Simulation summary

KCrUO6(NO3) (space group P21/c) by r2SCAN meta-GGA => volume 16.3 Å³/atom
Sc₂CS (space group R3̄m, rhombohedral) by HSE06 hybrid DFT => volume 15.2 Å³/atom
Ni4ZnGa3 (space group R3) by r2SCAN meta-GGA => volume 12.2 Å³/atom
Li₃NbS₄ (space group P4̄3m, cubic) by r2SCAN meta-GGA => volume 28.0 Å³/atom
Ti2FeRu2Rh3B2 (space group Pbam) by r2SCAN meta-GGA => volume 12.5 Å³/atom
SrAs₂ (space group P2₁/m, monoclinic) by r2SCAN+rVV10 => volume 25.5 Å³/atom
Ruddlesden-Popper Sr₂TiO₄ (space group I4/mmm, tetragonal) by r2SCAN meta-GGA => volume 13.6 Å³/atom; vs experiment: volume = 13.58 Å³/atom (diffraction)
LiCuP (space group P4/nmm, tetragonal) by r2SCAN meta-GGA => volume 14.0 Å³/atom